At the r2SCAN level, SrNi3Zn9 (space group C2/m) shows a compression modulus of 97 GPa.

According to r2SCAN, Sc3Co2Sn3 (space group Cmcm) has a DOS at EF with SOC of 0.43 per eV per atom.

According to r2SCAN, Sr2Cu3AuAs4 (space group P-4m2) has a Re(ε) at 633 nm of 4.9 and an optical dielectric constant (imaginary part, 633 nm) of 7.6.

At the r2SCAN level, tetragonal YOF (space group P4/nmm) shows an atomic volume of 13.7 Å3/atom. In the lab, YOF (R-3m) shows a volume of 13.10 Å³/atom (diffraction).